Computed values

r²SCAN+rVV10 run on Pt5S3Se5Te2 (P3m1) finished: volume = 21.3 Å³ per atom
r2SCAN run on MgCdZn2S4 (Amm2) finished: formation energy = -1.10 eV per atom
PET-OMAD-S (machine-learned potential) run on Si5C (P3m1) finished: formation energy = 0.24 eV per atom
SG4 run on Y3Sc2InN6 (Cmmm) finished: volume = 13.1 Å³ per atom
rVV10+SOC run on rock-salt SnTe (Fm-3m) finished: volume = 33.7 Å³ per atom [observed: volume = 31.11 Å³/atom (diffraction)]
r²SCAN-L run on Cu3AsSe3S (R3m) finished: density of states within about 0.4 eV of the Fermi level = 0.507 states/eV per atom, energy of mixing from Cu3AsS4 and Cu3AsSe4 in the P-43m structure = 3.454 meV/atom
LDA run on Zn4SeTe3 (P4/mmm) finished: elastic constant C33 = 111.6 GPa, elastic constant C44 = 27.09 GPa, Poisson's ratio (Hill average) = 0.296, longitudinal speed of sound in a polycrystal = 4.055 km/s, transverse speed of sound in a polycrystal = 2.182 km/s, elastic Debye temperature = 261.5 K
WC run on TaNiSi (F-43m), biaxially strained by +2% in the (001) plane finished: calculated band gap = 0.00 eV
HSE06 run on CsRb4I4Cl (Immm) finished: highest zone-centre vibration of the computed cell = 99.51 cm⁻¹, energy of mixing from CsRb4I5 and CsRb4Cl5 in the Immm structure = 13.11 meV/atom
r2SCAN run on InGa2AlPN3 (Pmm2) finished: volume = 14.2 Å³ per atom
vdW-DF3-opt2 run on Si3C (P-4m2), biaxially strained by -0.8% in the (001) plane finished: volume = 14.7 Å³ per atom
HSE06 run on SrMgCu2Cd2 (P-3m1) finished: lowest optical phonon at the zone centre (negative if imaginary) = 59.73 cm⁻¹
PBEsol run on Ta2NbWGe2Si6 (I4mm) finished: transverse speed of sound in a polycrystal = 4.170 km/s, elastic Debye temperature = 560.4 K
PBEsol run on Sr2TlInBr6 (R3) finished: bulk modulus = 19 GPa
PET-OMAD-S (machine-learned potential) run on Ba2MgAl2As4 (C2/m) finished: lowest optical phonon at the zone centre (negative if imaginary) = 55.57 cm⁻¹, mean lattice thermal conductivity at 300 K = 1.672 W/(m K), mean lattice thermal conductivity at 300 K with a single isotope of each element = 1.676 W/(m K)
r²SCAN+D3(BJ) run on Rb2ZrF4Cl2 (C2/m), in the unit cell of Rb2TiF4Cl2 finished: mean electronic relative permittivity = 2.417, long-wavelength refractive index (mean over directions) = 1.555